{"compound": "CaSeO2", "space_group": "#143", "method": "optB86b-vdW", "formation energy per atom [eV/atom]": -1.86}
{"compound": "copper(I) orthovanadate", "space_group": "#31", "method": "r²SCAN", "remark": "without LO-TO splitting", "highest-frequency Γ mode without LO–TO splitting [cm⁻¹]": 735}
{"compound": "GaPH2I2", "space_group": "#20", "method": "r²SCAN", "maximum zone-center phonon frequency without the nonanalytic correction [cm⁻¹]": 2455, "wavenumber of the most intense Raman band in the 120–400 cm⁻¹ region [cm⁻¹]": 192, "scattering efficiency S of the strongest band at Raman shifts from 120 to 400 cm⁻¹ [10⁻⁹ per cm and steradian]": 571.2, "differential Raman cross-section per unit volume summed over all non-LO lines between 120 and 400 cm⁻¹ [10⁻⁹ per cm and steradian]": 786.5, "integrated intensity of the strongest Raman peak between 120 and 400 cm⁻¹ relative to the whole spectrum [%]": 29}
{"compound": "WAs2Te2", "space_group": "P3m1", "method": "HSE", "calculated E_g (direct) [eV]": 1.38}
{"compound": "Sn3Sb2Te3", "space_group": "#123", "system": "wavelength: 633, thickness: 10", "method": "GGA-PBE", "chroma √(a*² + b*²)": 2, "fraction of incident solar radiation absorbed by a flat surface [%]": 22, "daylight transmittance at a film thickness of 10 nm [%]": 14, "width of the spectral range with hyperbolic behavior [eV]": 0.00, "reflectance contrast between polarisations at 633 nm [points]": 7, "volume-normalized absorption cross-section of a small spherical particle in water, averaged over λ = 400–700 nm [μm² per μm³]": 7.8}
{"compound": "Sr-Cd-Sn compound SrCdSn", "space_group": "#62", "method": "r2SCAN, for the best-conducting or the mean polarisation", "E_pl of the lowest plasmon mode (best-conducting or average polarization) [eV]": 10.70}
{"compound": "Na-Au-Bi compound Na2AuBi", "space_group": "#63", "system": "temperature: 600", "method": "scattering in proportion to the density of states in r2SCAN with spin-orbit coupling", "thermopower of the undoped material at 600 K with DOS-proportional scattering [μV K⁻¹]": -134}
{"compound": "Ag3TeI", "space_group": "#25", "method": "HSE", "calculated E_g (direct) [eV]": 1.05}
{"compound": "CsYS2 (cesium yttrium sulfide)", "space_group": "#166", "method": "r2SCAN, of the electrons alone, at long wavelengths", "RI": 2.136, "birefringence Δn": 0.128}
{"compound": "germanium(II) sulfide", "space_group": "#198", "method": "r2SCAN+rVV10", "formation energy per atom [eV/atom]": -0.23, "expt.": "GeS (Pnma): formation enthalpy -69 kJ/mol, or -0.358 eV/atom (298 K)"}
{"compound": "Rb2HfI6", "space_group": "P21/c", "method": "r2SCAN+rVV10", "m*_DOS,e [m_0]": 4.58, "smallest principal value of the conduction-band effective mass tensor [m_0]": 1.22, "heaviest principal electron mass [m_0]": 2.19, "interband spacing to the next-higher band at the electron band edge [eV]": 0.04, "DOS effective mass m_d* for holes [m_0]": 5.52, "minimum eigenvalue of the hole effective-mass tensor [m_0]": 1.22}
{"compound": "RbB2F7", "space_group": "#5", "method": "r²SCAN", "high-frequency dielectric constant": 1.83}
{"compound": "silver zinc phosphate", "space_group": "#14", "method": "r²SCAN", "mass density [g/cc]": 4.53, "signed distance to the hull of all other phases (positive above) [meV per atom]": -9, "atomization energy per atom [eV/atom]": 4.53}
{"compound": "Ti5Te2 (titanium telluride)", "space_group": "#139", "method": "r2SCAN+D4", "formation energy per atom [eV/atom]": -0.42}
{"compound": "CaCl2", "space_group": "Cmmm", "method": "HSE", "calculated energy band gap [eV]": 6.07, "expt.": "CaCl2 (Pnnm): band gap 10.5 eV (single crystal, XPS and quantum yield)"}
{"compound": "Bi2GaReO8 (bismuth gallium rhenium oxide)", "space_group": "#6", "method": "r2SCAN, of the electrons alone, at long wavelengths", "RI": 2.063, "birefringence Δn": 0.209}
{"compound": "CsTlO2 (cesium thallium oxide)", "space_group": "#166", "method": "r²SCAN", "average volume per atom [Å³ per atom]": 18.3}
{"compound": "Li2SnGeS4", "space_group": "#8", "method": "r2SCAN+rVV10", "calculated band gap volume deformation potential [eV]": 0.76, "hydrostatic pressure coefficient of E_g [meV per GPa]": -26.6}
{"compound": "Ni-Al compound Ni5Al3", "space_group": "#65", "method": "r2SCAN, from the Fermi surface", "mean plasma frequency [eV]": 4.06}
{"compound": "RbInH4 (rubidium indium hydride)", "space_group": "#88", "method": "r²SCAN", "magnetic moment [Bohr magnetons per atom]": 0.00}
{"compound": "magnesium tungsten oxide", "space_group": "#60", "method": "r2SCAN+rVV10", "average volume per atom [Å³ per atom]": 10.5, "expt.": "MgWO4 (P2/c): volume 11.00 Å³/atom (diffraction)"}
{"compound": "LuOAt", "space_group": "Pmmn", "method": "r2SCAN+D4", "mass density [g/cc]": 8.27, "signed distance to the hull of all other phases (positive above) [meV per atom]": 60}
{"compound": "CsAgICl", "space_group": "Cmc21", "method": "r²SCAN", "formation energy per atom [eV/atom]": -1.25}
{"compound": "BeCN2", "space_group": "#36", "method": "HSE", "high-frequency dielectric constant": 4.79, "min. optical phonon freq. (Γ point) [cm⁻¹]": 277, "maximum phonon frequency ω_max at Γ (with NAC) [cm⁻¹]": 1673}
{"compound": "niobium oxydichloride", "space_group": "#5", "method": "r2SCAN+rVV10", "remark": "without LO-TO splitting", "highest-frequency Γ mode without LO–TO splitting [cm⁻¹]": 540}
{"compound": "ScZrPS", "space_group": "#160", "method": "r²SCAN", "magnetic moment [Bohr magnetons per atom]": 0.00}
{"compound": "PaWB2", "space_group": "Pnma", "method": "r2SCAN, from the Fermi surface", "mean plasma frequency [eV]": 2.29}
{"compound": "LiBeI3 (lithium beryllium iodide)", "space_group": "#12", "method": "HSE", "calculated energy band gap [eV]": 4.86}
{"compound": "CuSc(CN2)2", "space_group": "R-3m", "method": "r²SCAN", "high-frequency dielectric constant": 5.12}
{"compound": "Cd2ZnTeO6", "space_group": "#146", "method": "r²SCAN", "r2SCAN high-frequency relative permittivity": 4.29}
{"compound": "BaSrNH", "space_group": "P3m1", "method": "G0W0@r2SCAN (with r2SCAN's spin-orbit coupling added)", "calculated lowest direct G₀W₀ quasiparticle gap including SOC [eV]": 2.96, "lowest direct bandgap relative to the fundamental bandgap (one-shot GW with spin-orbit interaction) [eV]": 0.15}
{"compound": "KLaSnSe4 (potassium lanthanum tin selenide)", "space_group": "#4", "method": "r²SCAN", "formation energy per atom [eV/atom]": -1.39}